First-principles data

DFT (r2SCAN) run on W4Ga (R-3m) finished: shear modulus = 118 GPa, Young's modulus = 308 GPa
DFT (PBE) run on MgZrCu2 (Fm-3m) finished: bulk modulus = 101 GPa
r²SCAN+rVV10 run on trigonal K2NiC2 (P-3m1, No. 164) finished: formation energy = 0.08 eV per atom
r²SCAN+rVV10 run on orthorhombic PdSe2 (Pbca, No. 61) finished: volume = 21.9 Å³ per atom; vs expt.: volume = 21.20 Å³/atom (diffraction)
hybrid DFT (HSE06) run on trigonal RbBiF4 (P-3m1, No. 164) finished: formation energy = -2.59 eV per atom
DFT (PBE) run on triclinic WSBr4 (P-1, No. 2) finished: density = 3.48 g/cm³, energy above competing phases = 3 meV/atom, cohesive energy = 3.34 eV/atom; vs expt.: WSBr4 (P21/c): density = 5.06 g/cm³ (single crystal, X-ray density, X-ray diffraction)
DFT (PBE) run on cubic MgAg2In (Fm-3m, No. 225) finished: volume = 19.4 Å³ per atom
DFT (r2SCAN) run on Rb3Ni2O4 (Cmcm) finished: density = 4.61 g/cm³, cohesive energy = 3.90 eV/atom, states at Fermi level = 0.44 per eV per atom
DFT (PBE) run on cubic Na2SO4 (Fd-3m, No. 227) finished: formation energy = -1.68 eV per atom; vs expt.: Na2SO4 (thenardite, Fddd): formation enthalpy = -1387 kJ/mol, or -2.054 eV/atom
DFT (PBE) run on tetragonal Na2Ge (P4/nmm, No. 129) finished: magnetic moment = 0.11 μB per atom
r²SCAN+rVV10 run on RbCr3O8 (C2/m) finished: volume = 15.0 Å³ per atom
r²SCANh run on trigonal Ba2Sr2Bi2O9 (P-3m1, No. 164) finished: formation energy = -2.12 eV per atom
DFT (r2SCAN) run on monoclinic Ba2LaUO6 (P21/c, No. 14) (remark: the magnetic order is undecided) finished: largest atomic moment = 0.89 μB, magnetisation = 0.07 T, lead of parallel spins over the best other order = 0.0 meV per magnetic atom
r²SCAN+rVV10 run on rhombohedral LaAuO (R-3m, No. 166) finished: density = 9.25 g/cm³, cohesive energy = 5.96 eV/atom
DFT (r2SCAN) run on monoclinic Ba2LaBiO6 (P21/c, No. 14) finished: volume = 17.1 Å³ per atom
DFT (r2SCAN) run on tetragonal PdO finished: density = 8.13 g/cm³, energy above competing phases = -128 meV/atom, cohesive energy = 4.06 eV/atom; vs expt.: density = 8.3 g/cm³ (tetragonal, 298 K), cohesive energy = 741 kJ/mol (heats of formation)